InGaSe2 (P3m1), Al substituting for Ga (site 2 of 2), 1 in 8 by HSE06@PBE -> computed largest spacing between adjacent energy levels near the Fermi level 1.046 eV, computed E_gap (HOMO-LUMO) 1.046 eV
ordered Sn₀.₅Si₀.₅O₂ (Cmmm), neutral O-site vacancy (VO) (next to 1 Si and 2 Sn), +1.5% biaxial strain in the (001) plane ({001} in the parent tetragonal cell), 24-atom supercell by DFT-PBEsol -> computed largest spacing between adjacent energy levels near the Fermi level 2.152 eV, computed E_gap (HOMO-LUMO) 2.152 eV
ordered Si₀.₅Ge₀.₂₅Sn₀.₂₅ (P4̄m2), neutral Si on the Sn site (SiSn), 32-atom simulation cell by HSE06@PBE -> computed largest spacing between adjacent energy levels near the Fermi level 0.694 eV, computed E_gap (HOMO-LUMO) 0.694 eV
Hf₂ZrTiO₈ (Pm), Nb dopant on a Hf site (NbHf) (site 1 of 2), 1/4 substitution by revPBE -> computed largest spacing between adjacent energy levels near the Fermi level 3.068 eV, computed E_gap (HOMO-LUMO) 0.000 eV
Ga₅AlN₆ (P3m1), As dopant on a N site (AsN) (site 6 of 6), 1/18 substitution by DFT-PBEsol -> computed largest spacing between adjacent energy levels near the Fermi level 1.150 eV, computed E_gap (HOMO-LUMO) 1.150 eV
La₂TiBiO₆ (R3), neutral H in an interstitial position (Hᵢ), 30-atom simulation cell by hybrid DFT (HSE06) (remark: doubtful) -> computed largest spacing between adjacent energy levels near the Fermi level 1.612 eV
3R-CuInO₂, neutral Cu on the In site (CuIn), 28-atom simulation cell by HSE03 -> computed largest spacing between adjacent energy levels near the Fermi level 0.860 eV, computed E_gap (HOMO-LUMO) 0.608 eV, net spin magnetization integrated over the cell 2 μB, highest spin moment of any atom 0.873 μB
Li₅TaO₅ (C2/m), F dopant on an O site (FO) (site 2 of 3), 20% F doping by DFT (r2SCAN) -> computed largest spacing between adjacent energy levels near the Fermi level 3.885 eV, computed E_gap (HOMO-LUMO) 0.000 eV
MgTa₂O₆ (Pmn2₁) by WC -> computed largest spacing between adjacent energy levels near the Fermi level 3.009 eV, computed E_gap (HOMO-LUMO) 3.009 eV; vs measured: MgTa2O6 (P42/mnm): band gap 4.28 eV (absorption edge in optical transmission)
GaInO₃ (R3) by PBE0 -> computed largest spacing between adjacent energy levels near the Fermi level 4.040 eV, computed E_gap (HOMO-LUMO) 4.040 eV; vs measured: GaInO3 (β-Ga2O3 type, C2/m): band gap 3.3 eV (approximate)
BaSrHf2O6 (Cmmm) by HSE06@PBE -> computed largest spacing between adjacent energy levels near the Fermi level 5.389 eV, computed E_gap (HOMO-LUMO) 5.389 eV
GaAlO₃ (R3̄), neutral Ga-site vacancy (VGa), 40-atom simulation cell by DFT-PBE -> computed largest spacing between adjacent energy levels near the Fermi level 3.930 eV, computed E_gap (HOMO-LUMO) 0.000 eV; vs measured: GaAlO3 (alloy, R-3c): band gap 6.45 eV (film, XPS energy-loss onset)
Zn3SSeTe (P3m1), neutral Te interstitial, 36-atom cell by DFT (r2SCAN) -> computed largest spacing between adjacent energy levels near the Fermi level 0.921 eV, computed E_gap (HOMO-LUMO) 0.921 eV
24R-SiC (R3m) by RPBE -> computed largest spacing between adjacent energy levels near the Fermi level 1.762 eV, computed E_gap (HOMO-LUMO) 1.762 eV; vs measured: band gap 2.73 eV (24-layer polytype, optical)
Ga₂Al₂GeO₈ (C2/m), In dopant on a Ga site (InGa), 1/4 substitution by HSE06@PBE -> computed largest spacing between adjacent energy levels near the Fermi level 4.356 eV, computed E_gap (HOMO-LUMO) 4.356 eV
WMoS₂Se₂ (P3m1), Cl dopant on a S site (ClS) (next to 3 W), +1.5% (0001) epitaxial strain, dopant fraction 1/8 by DFT-PBE -> computed largest spacing between adjacent energy levels near the Fermi level 0.510 eV, computed E_gap (HOMO-LUMO) 0.000 eV; vs measured: WMoS2Se2 (alloy, P63/mmc): optical gap 1.74 eV (nanostructure, UV-Vis absorbance)
InGa₃TeSe₃ (P3m1) by r²SCAN+D3(BJ) -> computed largest spacing between adjacent energy levels near the Fermi level 0.805 eV, computed E_gap (HOMO-LUMO) 0.805 eV
PtS₂, neutral S on the Pt site (SPt) in a sheet, +2% in-plane biaxial strain, 36-atom supercell by GFN1-xTB (tight binding) -> computed largest spacing between adjacent energy levels near the Fermi level 1.093 eV, computed E_gap (HOMO-LUMO) 1.093 eV
InAl₅N₆ (P3m1), Mg dopant on an Al site (MgAl) (site 3 of 5), 1/20 substitution by DFT-PBE -> computed largest spacing between adjacent energy levels near the Fermi level 1.752 eV, computed E_gap (HOMO-LUMO) 0.000 eV
Bi₂Se₃ (Pnma), neutral Se-site vacancy (VSe) (site 2 of 3), 40-atom simulation cell by HSE06@PBE -> computed largest spacing between adjacent energy levels near the Fermi level 0.511 eV, computed E_gap (HOMO-LUMO) 0.327 eV; vs measured: undoped Bi2Se3 (rhombohedral tetradymite, R-3m): band gap 0.22 eV (10 K, luminescence)
GeSi₂N₄ (Pm), neutral N-site vacancy (VN) (site 4 of 8), 28-atom simulation cell by PBE+D3(BJ) -> computed largest spacing between adjacent energy levels near the Fermi level 1.458 eV, computed E_gap (HOMO-LUMO) 0.000 eV
Sc₂O₂S (P6₃/mmc) by DFT (r2SCAN) -> computed largest spacing between adjacent energy levels near the Fermi level 2.504 eV, computed E_gap (HOMO-LUMO) 2.504 eV
ordered MoS₁.₅Se₀.₅ (P2₁/m), Te dopant on a Se site (TeSe), 1/4 substitution by DFT (LDA) -> computed largest spacing between adjacent energy levels near the Fermi level 0.669 eV, computed E_gap (HOMO-LUMO) 0.669 eV; vs measured: MoS1.5Se0.5 (alloy, P63/mmc): optical gap 1.79 eV (1 layer, photoluminescence)
InGa₃Al₂N₆ (P3m1) by DFT (LDA) -> computed largest spacing between adjacent energy levels near the Fermi level 1.227 eV, computed E_gap (HOMO-LUMO) 1.227 eV